Calculated properties

In experiments on CdO (Fm-3m), the bulk modulus is 150 GPa (powder, high-pressure X-ray diffraction). At the PBEsol level, CdO (space group Pm$\bar{3}$n) shows a compression modulus of 85 GPa. According to r²SCAN+rVV10, TiMgCu$_{2}$S$_{2}$Se$_{2}$ (space group Fmm2) has a mean atomic volume of 21 Å3/atom. At the r²SCAN+rVV10 level, YHSeS (space group Pm) shows a mean atomic volume of 23 Å3/atom. According to PBEsol, ZrCu$_{2}$P$_{2}$ (space group P$\bar{3}$m1) has a N(E) within ~0.2 eV of E$_{F}$ of 0.145 states/eV per atom, a Hill-averaged shear modulus G$_{H}$ of 63.31 GPa, a VRH-averaged elastic modulus E of 165.9 GPa, a C$_{11}$ of 256.5 GPa, a C$_{12}$ of 91.10 GPa and a C$_{13}$ of 92.65 GPa. According to PBEsol, Rh$_{2}$SbAsSe$_{2}$ (space group P2$_{1}$) has an electron band mass of 0.40 m₀. According to r²SCAN, TaAl2W3 (space group P4/mmm) has a frequency of the lowest Γ-point optical mode (negative values denote imaginary frequencies) of 100.5 cm⁻¹. At the rSCAN level, IrKSe$_{2}$ (space group R$\bar{3}$m) (remark: doubtful: it includes the strain energy of another functional's geometry) shows an E$_{form}$ of -0.8 eV per atom. At the TM level, HgPdHf$_{4}$ (space group P4/mmm) shows a mean atomic volume of 20 Å3/atom. At the LDA level, AuAgCo$_{4}$Hf$_{2}$ (space group I4/mmm) (remark: doubtful: it includes the strain energy of another functional's geometry) shows an energy relative to the composition-weighted average of HfCo$_{2}$Au and HfCo$_{2}$Ag in their P4/mmm forms of -1.428 meV/atom. At the HSE06 level, Ru$_{3}$Zr$_{2}$GeSi$_{3}$ (space group Amm2) (constrained to the Zr$_{2}$Ru$_{3}$PdSi$_{3}$ lattice) shows a N(E) within ~0.2 eV of E$_{F}$ of 0.345 states/eV per atom. At the AM05 level, Al$_{3}$GaP$_{3}$Sb (space group Pmm2) shows a computed lowest direct band-gap energy E$_{dir}$ of 0.827 eV. At the PET-OMAD-S (machine-learned potential) level, Ag$_{3}$ScMgCa (space group I4/mmm) shows a polycrystalline shear wave velocity of 1.611 km s⁻¹ and a Debye temperature derived from elastic moduli of 197.9 K.